Computed values

| compound | symmetry | case | theory | remark | result | experiment |
|---|---|---|---|---|---|---|
| Ta2W3Ti2 | R-3m, #166 | - | PBEsol | - | mean atomic volume 16.2 Å³ per atom | - |
| COS (carbonyl sulfide) | R3m, #160 | at 4.5 GPa | rVV10 | - | me* 1.25 m_0 | - |
| MgCdZnSe2S | P2_1, #4 | - | HSE06 | - | mean atomic volume 24.8 Å³ per atom | - |
| Co2PtPd | P4/mmm, #123 | - | LDA | without LO-TO splitting | highest phonon wavenumber at q = 0 (without LO–TO splitting) 269 cm^-1 | - |
| InGaSSe | Pmn2_1, #31 | under biaxial strain of +1% in the (001) plane | LDA | doubtful: it relaxed to a cell whose proportions differ from the given one's by over 8% | directionally averaged hole effective mass (harmonic mean) 0.436 m_0; E(ε) − E(0) 0.987 meV per atom; mean in-plane stress σ∥ (positive = tensile) 0.704 GPa | - |
| K4Ta3NbO12 | Im-3m, #229 | under biaxial strain of -2% in the (111) plane | HSE06 | - | calculated Eg (direct) 3.369 eV; E(ε) − E(0) 12.99 meV per atom; mean in-plane stress σ∥ (positive = tensile) -8.082 GPa | - |
| V10NbW | C2/m, #12 | C2/m ordered phase | PET-MAD-S 1.6 (machine-learned potential) | - | mean atomic volume 14.2 Å³ per atom | - |
| IrCo3Ni2 | Amm2 | - | PBEsol | - | net magnetic moment μ 1.10 μB/atom | - |
| W6Si3C2N | P2, #3 | under biaxial strain of -0.5% in the (001) plane | PBEsol | - | mean atomic volume 12.7 Å³ per atom | - |
| YAgSe2 | P-42_1m, #113 | - | PBEsol+SOC | - | calculated electronic band gap 0.94 eV | - |
| Ta4Os2NiPdSn4 | I-4 | -1.5% biaxial strain in the (001) plane | r2SCAN0+SOC | - | calculated electronic band gap 1.54 eV | - |
| Ca2RuAuO6 | R3, #146 | - | PBEsol | - | mean atomic volume 12.3 Å³ per atom | - |
| C4H4O2 | P2_1, #4 | at 0.5 GPa | HSE06+D3 | - | lattice constant a 3.761 Å; b-axis lattice constant 6.987 Å; cell length c 7.585 Å; crystallographic density Dx 1.430 g/cm^3; mean distance to the closest neighbouring atom 1.124 Å; distance from oxygen to the closest atom in its first coordination shell 1.009 Å | C4H4O2 (P21): a = 7.887, b = 7.121, c = 3.937 Å (single crystal, single-crystal X-ray diffraction, on the paper's own axes) |
| SrNiO3 (strontium nickelate) | P6_3mc, #186 | under biaxial strain of -0.75% in the (11-20) plane | r2SCAN | doubtful | me* 1.48 m_0 | - |
| B5PBi2Sb2 | Imm2, #44 | - | PET-OMAD-S (machine-learned potential) | - | lowest zone-center optical phonon frequency (negative if imaginary) 55.91 cm^-1 | - |
| Ga2AlSb2As | C222_1, #20 | - | rev-vdW-DF2 | - | mean atomic volume 27.9 Å³ per atom | - |